crystal, space group, system, theory, remark, result, observed
hafnium titanate, I4_1/a, -, DFT-PBEsol, -, density 7.704 g/cm³; mean distance to the nearest neighbour 1.893 Å; lattice constant a 4.924 Å; lattice constant c 10.32 Å; mean distance from the Ti site to its 4 nearest neighbours 1.847 Å, HfTiO4 (Pbcn): density = 7.21 g/cm³
CdDyO6SbSr, F-43m, -, DFT-PBE, -, volume 14.5 Å³/atom, -
CuO6Sn5, Pm, -, PBE+D3(BJ), -, formation energy -1.18 eV/atom, -
GaInN2, P-4m2, "+1% equibiaxial strain in (001), other strain components zero", DFT-PBEsol, without LO-TO splitting, highest zone-center phonon frequency 594 cm-1, -
Al3As4In, Amm2, -, DFT-PBEsol, -, calculated band gap 1.11 eV, -
germanium(II) sulfide, R3m, -, rev-vdW-DF2, -, volume 20.4 Å³/atom, GeS (Pnma): volume = 20.54 Å³/atom (diffraction)
CoCu, P-6m2, "(11-20) biaxial strain, ε = -2.4%", DFT-PBEsol, -, net magnetic moment 0.78 μB/atom, -
In3N8V3, P-6, -, DFT-PBEsol, doubtful: the gap is so narrow that the bands may be crossed or inverted, calculated smallest direct gap 0.834 eV, -